{"formula": "AgSbP₂Te₆", "sg": "R3̄, no. 148", "xc": "r2SCAN+rVV10", "bulk modulus [GPa]": 25}
{"formula": "V₅C₂", "sg": "C2/c, no. 15", "xc": "r²SCAN", "bulk modulus [GPa]": 264}
{"formula": "Na₂MoO₄", "sg": "Fd3̄m, no. 227", "xc": "r²SCAN", "bulk modulus [GPa]": 60}
{"formula": "Sr4Hf3SnO12", "sg": "P-1", "xc": "r²SCAN", "bulk modulus [GPa]": 166}
{"formula": "Pt₂Au", "sg": "P3̄m1, no. 164", "xc": "r²SCAN", "bulk modulus [GPa]": 229}
{"formula": "Ba2In7Ge", "sg": "P-4m2", "xc": "r²SCAN", "bulk modulus [GPa]": 41}
{"formula": "MnPt11Ge24", "sg": "P2/m", "xc": "PBEsol", "bulk modulus [GPa]": 130}
{"formula": "HfNiSi₂", "sg": "P4/nmm, no. 129", "xc": "r²SCAN", "bulk modulus [GPa]": 147}
{"formula": "orthorhombic CaTiO₃", "sg": "Pnma, no. 62", "observed": "bulk modulus = 181 GPa (orthorhombic perovskite, 300 K, high-pressure XRD equation of state)", "xc": "r2SCAN+U+rVV10", "bulk modulus [GPa]": 194}
{"formula": "Pt₂TiSi", "sg": "Pnma, no. 62", "xc": "r²SCAN", "bulk modulus [GPa]": 210}
{"formula": "Nb5Ge3", "sg": "I4/mcm", "xc": "r2SCAN+rVV10", "bulk modulus [GPa]": 198}
{"formula": "Ag₃TeS", "sg": "P3̄, no. 147", "xc": "r2SCAN+rVV10", "bulk modulus [GPa]": 68}